DFT results

crystal & space group & case & theory & remark & result & observed \\
\hline
MgGeN2 & R-3m & - & DFT (PBEsol) & - & calculated band gap E_g 2.38 eV & MgGeN2 (Pna21): band gap 4.28 eV (film, optical transmittance) \\
α-GaN & - & -1% uniaxial strain along [0001] & DFT (PBEsol) & without LO-TO splitting & top zone-centre optical mode 686 cm-1 & unstrained GaN (P63mc): highest zone-centre phonon 692 cm⁻¹ (300 K, inelastic x-ray scattering) \\
rock-salt BaS & - & +0.5% biaxial strain in the (001) plane & HSE06 hybrid DFT & - & calculated band gap E_g 3.09 eV & unstrained BaS (rock salt, Fm-3m): band gap 3.78 eV (indirect) \\
ordered Ge0.5Si0.5C & R3m, No. 160 & +0.8% biaxial strain in the (0001) plane & SCAN & - & hole conductivity effective mass (directional harmonic mean) 0.376 m0; strain energy per atom 2.007 meV atom⁻¹; mean biaxial stress (tension positive) 4.030 GPa & - \\
cubic perovskite KZnF3 & - & at 12 GPa & r2SCAN meta-GGA & - & calculated minimum vertical band gap 7.541 eV & - \\
B2NP & Cm & +0.75% uniaxial strain along [010] & PBE+D3(BJ) & - & B_0 188 GPa & - \\
zinc-blende GaAs & F-43m & - & DFT-LDA & - & average volume per atom 22.2 Å³ per atom & volume 22.59 Å³/atom (diffraction) \\
Hf2TiC3 & P-3m1 & - & DFT (PBEsol) & - & B_0 255 GPa & - \\